Simulation summary

[r2SCAN+rVV10] Y2CuGa8 [Cmmm, no. 65]: electronic density of states near the Fermi level (within about 0.4 eV) = 0.324 states/eV per atom
[GGA-PBEsol] ScFeCl6, sheet: ionization potential = 7.43 eV
[PW91] InScNBi [P3m1]: electronic density of states near the Fermi level (within about 0.2 eV) = 0.429 states/eV per atom, ⟨vF⟩ = 4.118 10⁵ m/s
[DFT-LDA] PdAs2 [C2/c, no. 15]: hole eff. mass (directional harmonic avg.) = 0.193 m₀, Hill shear modulus = 46.37 GPa, Young's modulus (Voigt–Reuss–Hill average) = 120.0 GPa, VRH Poisson's ratio = 0.294, polycrystalline longitudinal elastic wave velocity vl = 4.588 km s⁻¹, shear sound speed (polycrystalline) = 2.478 km s⁻¹
[DFT-LDA] 3R-MoS2: hole eff. mass (directional harmonic avg.) = 0.675 m₀ [expt.: MoS2 (2H, P63/mmc): hole mass 0.8 m_e (in the basal plane, 20 K, ARPES)]
[GGA-PBE] InAl2PAs2 (100) surface [Imm2, no. 44], 4.1-Å-thick slab: average nearest-neighbor distance ⟨dNN⟩ = 2.406 Å, film thickness t from the outermost nuclear positions = 3.310 Å, closest atom–atom distance = 2.310 Å
[GGA-PBE] GaAl4Sb5 (100) surface [Imm2, no. 44], 8.7-Å-thick slab (remark: doubtful: it includes the strain energy of another functional's geometry): surface energy σ = 0.56 J m-2
[PBE+D3(BJ)] Nb3Cl8 [P-3m1]: formation energy from the elements = -1.40 eV per atom [expt.: formation enthalpy -1610 kJ/mol (Nb3Cl8 type)]
[DFT-LDA] MoGe (10-10) surface [P6/mmm, no. 191], 6.2-Å-thick slab: workfunction = 4.60 eV
[GGA-PBEsol] SnSi2Ge3 (11-20) surface [P3m1, no. 156], 8.1 Å layer with hydrogen surface passivation: slab thickness between the outermost non-H nuclei = 6.341 Å, minimum pair distance r_min (H atoms omitted) = 2.388 Å
[GGA-PBEsol] ScZnAlO4 [R3m, no. 160], Ga substituting for Zn (Ga_Zn), on 1 of 4 sublattice sites: lattice parameter a = 3.222 Å, lattice parameter c = 25.44 Å, average nearest-neighbor distance at the 4-coordinate dopant site = 1.904 Å, ΔV/V (per-atom volumes) = 0.912 %
[HSE06@PBE] Zn2STe (11-20) surface [R3m, no. 160], 6.2-Å-thick slab: ionization potential = 6.13 eV
[GGA-PBEsol] TaSe2, Cl substituting for Se (Cl_Se) in a sheet, with 7.14% chlorine: height difference Δz between the highest and lowest atoms = 3.364 Å, average nearest-neighbor distance at the 3-coordinate dopant site = 2.545 Å, ΔA_atom/A_atom = -0.758 %
[GGA-PBE] Sc4AlN5 [C2/m], neutral Sc vacancy (site 1 of 2), 30-atom cell (remark: doubtful: the moment doesn't fit the electron count, so bands are partly filled on this k-mesh): total magnetization of the cell = 0.691 μ_B, maximum local spin moment = 0.153 μ_B
[HSE06@PBE] Cd2SSe (11-20) surface [P3m1, no. 156], 4.3-Å-thick slab: EA = 3.60 eV
[GGA-PBE] MnP-type NiSi (001) surface [Pnma, no. 62], 11.2-Å-thick slab: workfunction = 4.46 eV [expt.: NiSi (Pnma): work function 4.84 eV (approximate value)]
[rev-vdW-DF2] LiSbSe2 (010) surface [P21/m, no. 11], 17.2-Å-thick slab: EA = 4.77 eV
[r²SCAN] Si2C3 [I-4m2, no. 119], neutral He interstitial defect (He_i), simulation box of 50 atoms: maximum host-atom displacement Δr_max = 0.059 Å
[MS2] Li5TiP3 [P-1, no. 2], neutral Li antisite on the Ti site (Li_Ti), simulation box of 36 atoms (remark: doubtful: the moment doesn't fit the electron count, so bands are partly filled on this k-mesh): total magnetization of the cell = 1.407 μ_B, maximum local spin moment = 0.211 μ_B
[GGA-PBE] β-Si3N4 [P63/m, no. 176], neutral vacant N site (Va_N) (site 1 of 2), simulation box of 28 atoms (remark: doubtful): total magnetization of the cell = 0.499 μ_B, maximum local spin moment = 0.074 μ_B
[r²SCAN] W2S3Se [Cm], sheet, 1 layer (remark: doubtful): EA = 3.60 eV
[DFT-LDA] Mo4S5Te3 [P3m1, no. 156], neutral vacant Mo site (Va_Mo) (site 1 of 4), 36-atom host supercell, chemical potentials taken from the elemental phases (remark: doubtful: it includes the strain energy of another functional's geometry): energy of formation = 4.13 eV
[r2SCAN+rVV10] GeBi2Te4 [R3m, no. 160], sheet, 2-layer slab (remark: doubtful: the gap is so narrow that the bands may be crossed or inverted): calculated direct band gap = 0.051 eV [expt.: bulk GeBi2Te4 (alloy, R-3m): band gap 0.18 eV (10 K, photon-energy-dependent ARPES)]
[r2SCAN+rVV10] SnGe4SeTe4 [Cm, no. 8], neutral Te antisite on the Ge site (Te_Ge) (site 3 of 4), simulation box of 30 atoms: mean radial displacement of the defect's first coordination shell (positive outward) = 0.237 Å, maximum host-atom displacement Δr_max = 0.413 Å